Q: What does PBE give for rhombohedral Sn2SSe (R-3m)?
A: The atomic volume is 26.4 Å^3/atom.

Q: What does PBE+D2 give for ScTiCu2 (P4/mmm) (-3.6% biaxial strain in the (001) plane)?
A: The atomic volume is 15.3 Å^3/atom.

Task: estimate the PET-OMat-S (machine-learned potential) result for Ba2InNbO6 (P4/mmm) (at 3 GPa).
Answer: atomic volume 14.7 Å^3/atom

As measured, CrB2 (P6/mmm) has a volume of 7.82 Å³/atom (diffraction).
Task: estimate the PBE result for hexagonal chromium diboride (P63/mmc).
Answer: atomic volume 7.9 Å^3/atom